First-principles data

* B20 iron monosilicide, at 8 GPa: DFT-LDA (remark: doubtful: the gap is so narrow that the bands may be crossed or inverted) calculated lowest direct band-gap energy E_dir 0.143 eV [experiment: FeSi (P213) at ambient pressure: smallest direct gap 0.08 eV (single crystal, 4.2 K, infrared reflectivity and THz spectroscopy)]
* HfW5N6 (P-6m2): PET-OMat-S (machine-learned potential) bulk modulus B 351 GPa
* Ba2PbSnO6 (Fm-3m): DFT (PBEsol) v_L (polycrystal) 5.502 km s⁻¹, polycrystalline shear wave velocity 3.198 km s⁻¹, elastic-constant Debye temperature T_D 429.7 K
* ZnSnBr6, sheet, +4% biaxial strain in its plane: DFT (r2SCAN) CBM depth below vacuum 5.17 eV
* In4TeSe2S (P3m1): vdW-DF-cx calculated E_gap 0.28 eV
* Pb2P2S7 (C2), -1% uniaxial strain along [001]: DFT (PBEsol) harmonic mean of the directional hole effective masses 0.980 m_0, E_strained − E_unstrained 0.112 meV per atom, σ (uniaxial, tension positive) -0.145 GPa
* LiMgH2 (P4/mmm): MACE-MPA-0 (machine-learned potential) C44 22.72 GPa, Voigt-Reuss-Hill Poisson ratio ν_VRH 0.206, v_L (polycrystal) 7.373 km s⁻¹, polycrystalline shear wave velocity 4.486 km s⁻¹, elastic-constant Debye temperature T_D 650.2 K
* Ca2FeTeO6 (Fm-3m): DFT (PBEsol) average volume per atom 12.3 Å³ per atom